Compound & Symmetry & System & Theory & Result & observed \\
\hline
zinc-blende HgSe & - & at 2 GPa & DFT (PBEsol) & Voigt–Reuss–Hill shear modulus 12.93 GPa; VRH Young's modulus 36.23 GPa; C11 69.93 GPa; C12 57.02 GPa; C44 20.52 GPa; Poisson's ratio (Hill) 0.402 & HgSe (F-43m) at ambient pressure: shear modulus = 14.8 GPa (isotropic average of measured elastic constants), C11 = 59.5 GPa (single crystal, 298 K), C12 = 43.07 GPa (300 K, 10 MHz ultrasonic pulse-echo), C44 = 22 GPa (single crystal, 298 K), Poisson's ratio = 0.361 (isotropic average of measured elastic constants) \\
Al2GaN3 & P-3m1 & - & DFT (PBEsol) & Voigt–Reuss–Hill shear modulus 196.1 GPa; VRH Young's modulus 467.4 GPa; C11 569.9 GPa; C12 118.1 GPa; C13 70.23 GPa & - \\
GeSi3 & P-4m2 & ε_biax = -1.6% in the (001) plane & DFT (PBEsol) & Voigt–Reuss–Hill shear modulus 60.01 GPa; VRH Young's modulus 148.9 GPa; C11 188.1 GPa; C12 35.77 GPa; C13 62.66 GPa; C33 162.2 GPa & - \\
zinc-blende InP & - & ε_biax = -0.75% in the (111) plane & DFT (PBEsol) & Voigt–Reuss–Hill shear modulus 31.99 GPa; VRH Young's modulus 83.26 GPa; energy difference ΔE with respect to the unstrained lattice 1.250 meV atom⁻¹; average in-plane stress (tensile positive) -1.058 GPa; Poisson's ratio (Hill) 0.301 & unstrained InP (F-43m): shear modulus = 34.3 GPa (isotropic average of measured elastic constants), Young's modulus = 89 GPa, Poisson's ratio = 0.36 \\
rock-salt NaCl & - & - & DFT (PBE) & Voigt–Reuss–Hill shear modulus 14.35 GPa; VRH Young's modulus 35.88 GPa; C11 47.79 GPa; C12 11.93 GPa; C44 12.37 GPa; Poisson's ratio (Hill) 0.250 & shear modulus = 14.5 GPa (rock salt, 300 K, Hill average of measured single-crystal elastic constants, Brillouin scattering), Young's modulus = 39.98 GPa (single crystal), C11 = 48.7 GPa (halite, single crystal), C12 = 12.88 GPa (NaCl type, single crystal, 300 K, adiabatic), C44 = 13.3 GPa (at 4.2 K, on a single crystal), Poisson's ratio = 0.25 (rock salt) \\
W3Ni & Pm-3m & - & PET-OMAD-S (machine-learned potential) & Voigt–Reuss–Hill shear modulus 70.00 GPa; VRH Young's modulus 190.6 GPa; C11 261.6 GPa; C12 213.1 GPa; C44 137.3 GPa; Poisson's ratio (Hill) 0.361 & - \\
SnSi5 & I-4m2 & - & DFT (PBEsol) & Voigt–Reuss–Hill shear modulus 50.99 GPa; VRH Young's modulus 126.6 GPa; C11 158.1 GPa; C12 31.57 GPa; C13 55.73 GPa & - \\
rock-salt SrS & Fm-3m & at 4 GPa & DFT (PBEsol) & Voigt–Reuss–Hill shear modulus 39.06 GPa; VRH Young's modulus 98.82 GPa; C11 165.5 GPa; C12 22.33 GPa; C44 25.41 GPa & - \\
B3 AlAs & - & under uniaxial strain of +0.5% in the [111] direction & DFT (PBEsol) & Voigt–Reuss–Hill shear modulus 39.68 GPa; VRH Young's modulus 100.4 GPa; energy difference ΔE with respect to the unstrained lattice 0.218 meV atom⁻¹; stress along the uniaxial loading direction (positive for tension) 0.611 GPa; Poisson's ratio (Hill) 0.265 & unstrained AlAs (F-43m): shear modulus = 42.4 GPa, Young's modulus = 116 GPa, Poisson's ratio = 0.27 \\
CaF2 & Fm-3m & at 8 GPa & DFT (PBE) & Voigt–Reuss–Hill shear modulus 45.41 GPa; VRH Young's modulus 120.1 GPa; C11 195.1 GPa; C12 71.83 GPa; C44 36.94 GPa & CaF2 (Fm-3m) at ambient pressure: Young's modulus = 103 GPa, C11 = 164.2 GPa (298 K, adiabatic), C44 = 33.8 GPa (single crystal, 295.5 K); CaF2 (cubic, Fm-3m) at ambient pressure: C12 = 46 GPa (single crystal, 298 K); CaF2 (fluorite, Fm-3m) at ambient pressure: shear modulus = 44.4 GPa \\
B1 ZnO & - & - & DFT (PBE) & Voigt–Reuss–Hill shear modulus 61.33 GPa; VRH Young's modulus 163.9 GPa; C11 219.6 GPa; C12 140.6 GPa; C44 82.35 GPa; highest Γ-point phonon frequency of the simulation cell 434.5 cm^-1 & ZnO (P63mc): Young's modulus = 129 GPa (approximate, value used for microwire); ZnO (wurtzite, P63mc): shear modulus = 45 GPa \\
InAuPdSn & P3m1 & - & SevenNet-l3i5 (machine-learned potential) & Voigt–Reuss–Hill shear modulus 15.46 GPa; VRH Young's modulus 43.58 GPa; C11 93.44 GPa; C12 76.13 GPa; C13 65.45 GPa; C33 127.0 GPa & - \\
Sc2GaN3 & I4/mmm & - & PET-OMAD-S (machine-learned potential) & Voigt–Reuss–Hill shear modulus 148.4 GPa; VRH Young's modulus 358.5 GPa; C11 408.6 GPa; C12 58.38 GPa; C13 136.1 GPa; C33 360.2 GPa & - \\
Au & Fm-3m & at 4.5 GPa & PET-OMAD-S (machine-learned potential) & Voigt–Reuss–Hill shear modulus 22.89 GPa; VRH Young's modulus 65.96 GPa; C11 205.0 GPa; C12 177.9 GPa; C44 32.54 GPa; Poisson's ratio (Hill) 0.441 & Au (Fm-3m) at ambient pressure: shear modulus = 28.5 GPa (polycrystal, hard drawn); Au (fcc, Fm-3m) at ambient pressure: Young's modulus = 78.5 GPa, C11 = 186 GPa, C12 = 157 GPa (single crystal, 298 K), C44 = 42 GPa (298 K), Poisson's ratio = 0.42 \\
KNaH2 & P4/mmm & - & DFT (PBEsol) & Voigt–Reuss–Hill shear modulus 13.82 GPa; VRH Young's modulus 33.04 GPa; highest Γ-point phonon frequency of the simulation cell 812.9 cm^-1; Poisson's ratio (Hill) 0.196; longitudinal wave speed cL in a polycrystal 5.007 km/s; polycrystalline shear wave velocity 3.080 km/s & - \\
hexagonal ZnS & - & ε_biax = +1.5% in the (0001) plane & DFT (PBEsol) & Voigt–Reuss–Hill shear modulus 33.64 GPa; VRH Young's modulus 87.42 GPa; C11 119.0 GPa; C12 53.20 GPa; C13 42.34 GPa & unstrained ZnS (P63mc): shear modulus = 33.3 GPa (single crystal), Young's modulus = 87.3 GPa (single crystal), C11 = 122 GPa (single crystal, ultrasonic), C12 = 60 GPa (single crystal, ultrasonic), C13 = 50.9 GPa \\
Zn2TeSe & P-4m2 & - & DFT (PBEsol) & Voigt–Reuss–Hill shear modulus 25.18 GPa; VRH Young's modulus 65.63 GPa; highest Γ-point phonon frequency of the simulation cell 195.9 cm^-1; excess enthalpy over a mechanical mixture of F-43m ZnSe and F-43m ZnTe 22.82 meV atom⁻¹; Poisson's ratio (Hill) 0.303; longitudinal wave speed cL in a polycrystal 3.999 km/s & - \\
B2 YCu & - & - & PET-OMAD-S (machine-learned potential) & Voigt–Reuss–Hill shear modulus 33.67 GPa; VRH Young's modulus 87.44 GPa; C11 111.8 GPa; C12 52.61 GPa; C44 36.67 GPa; Poisson's ratio (Hill) 0.299 & C11 = 113.4 GPa (300 K, experiment quoted from Morris et al. 2004), C12 = 48.4 GPa (300 K, experiment quoted from Morris et al. 2004), C44 = 32.3 GPa (300 K, experiment quoted from Morris et al. 2004), Poisson's ratio = 0.3 (from measured elastic constants) \\
HfTa3B8 & P6/mmm & - & PET-OMAD-S (machine-learned potential) & Voigt–Reuss–Hill shear modulus 191.7 GPa; VRH Young's modulus 462.4 GPa; C11 547.3 GPa; C12 102.1 GPa; C13 183.2 GPa; C33 351.1 GPa & - \\
BN & P-6m2 & - & rev-vdW-DF2 & Voigt–Reuss–Hill shear modulus 95.91 GPa; VRH Young's modulus 233.8 GPa; C11 883.0 GPa; C12 195.4 GPa; C13 -0.61 GPa & BN (zincblende, F-43m): shear modulus = 410 GPa (ceramic, resonance ultrasound spectroscopy with micromechanics correction); BN (α, P63/mmc): Young's modulus = 33.73 GPa (ceramic, 298 K, hot-pressed, perpendicular to pressing direction) \\
Sr2TeO & P4/mmm & - & DFT (PBEsol) & Voigt–Reuss–Hill shear modulus 29.52 GPa; VRH Young's modulus 72.73 GPa; highest Γ-point phonon frequency of the simulation cell 216.2 cm^-1; Poisson's ratio (Hill) 0.232; longitudinal wave speed cL in a polycrystal 4.259 km/s; polycrystalline shear wave velocity 2.516 km/s & - \\
Al2SbP & P-4m2 & - & DFT (PBE) & Voigt–Reuss–Hill shear modulus 36.21 GPa; VRH Young's modulus 91.15 GPa; highest Γ-point phonon frequency of the simulation cell 372.5 cm^-1; excess enthalpy over a mechanical mixture of F-43m AlSb and F-43m AlP 76.05 meV atom⁻¹; Poisson's ratio (Hill) 0.259; longitudinal wave speed cL in a polycrystal 5.714 km/s & - \\
ZrSc3Ru4 & Im-3m & - & PET-OMAD-S (machine-learned potential) & Voigt–Reuss–Hill shear modulus 59.21 GPa; VRH Young's modulus 157.1 GPa; highest Γ-point phonon frequency of the simulation cell 268.4 cm^-1; excess enthalpy over a mechanical mixture of Pm-3m ZrRu and Pm-3m ScRu -38.90 meV atom⁻¹; Poisson's ratio (Hill) 0.326; longitudinal wave speed cL in a polycrystal 5.306 km/s & - \\
wulfenite (PbMoO4) & I41/a & - & DFT (PBEsol) & Voigt–Reuss–Hill shear modulus 26.55 GPa; VRH Young's modulus 71.20 GPa; C11 114.0 GPa; C12 69.99 GPa; C13 53.90 GPa; C33 96.05 GPa & shear modulus = 25 GPa (wulfenite, single crystal, 298 K, isotropic average), Young's modulus = 66 GPa, C11 = 109 GPa (ultrasound velocities), C12 = 68 GPa (ultrasound velocities), C13 = 53 GPa (ultrasound velocities), C33 = 95 GPa (wulfenite, single crystal, 298 K) \\